Calculations on BeCdHgTe₃ (Cm) with GLLB-SC yield an average electron effective mass of 0.10 m_e.

Calculations on thortveitite-type Ge₂O₇Sc₂ with BEEF-vdW yield an absorption edge at α = 10 μm⁻¹ of 4.700 eV, a reflectance (589 nm) of 11.32 %, a 589 nm refractive index of 2.014, an imaginary part of the refractive index at 589 nm of 0.000, a 193 nm refractive index of 2.245 and an imaginary part of the refractive index at 193 nm of 1.049. Experimentally, it has a refractive index of 1.847.

Calculations on MnCo2B4 (Immm) (spins up-up-down-down) with HISS yield a calculated band gap Eg of 0.0 eV.

With PET-OMat-S (machine-learned potential), we obtain for CoFePd₅ (R3m) a formation energy from the elements of 0.0 eV/atom.

With r²SCAN, we obtain for AlAsCsH (P3m1) (ε_biax = +1.6% in the (0001) plane) a volume per atom of 25 A^3/atom.

With GW (G0W0@r2SCAN), we obtain for Mo₂SeTe₇W₂ (P3m1) (uniaxial [11̄00] strain of +2%) a calculated band gap Eg of 0.7 eV.

Calculations on Co₅Mn₂Pt (P4mm) (ε_biax = +2% in the (110) plane) with r²SCAN yield a mean density of states in a window of roughly ±0.2 eV centred on EF of 0.655 states/eV per atom, an electron spin polarization in an energy window around EF of -55.54 % and a maximum atom-resolved spin moment of 3.684 Bohr magnetons.

With r2SCAN+D3(BJ), we obtain for C14H12O8S4 (P-1) (-1% uniaxial strain along [001]) an a-axis length of 6.856 Å, a cell parameter along the b axis of 7.784 Å, a lattice parameter c of 8.287 Å, a D_calc of 1.738 g/cm3, a mean nearest-neighbour distance of 1.249 Å and a shortest S–neighbor distance in the first coordination shell of 1.735 Å. In the lab, C14H12O8S4 (P-1) shows a = 6.867, b = 7.878, c = 8.434 Å (single crystal, 100 K, single-crystal X-ray diffraction, on the paper's own axes).

Calculations on Mn2IrCo2PtAl2 (P-4m2) with AM05 yield a formation energy from the elements of -0.5 eV/atom.

With MN15-L, we obtain for Co₅Ni₃ (Cmmm) a net magnetic moment μ of 1.5 μ_B/atom.

With HSE06, we obtain for Ga₂HgSSe₃ (P1) an average electron effective mass of 0.16 m_e.

Calculations on CN₂O₂Yb₂ (P3̄m1) with HSE06 (remark: 4f levels left out) yield a calculated band gap Eg of 5.3 eV.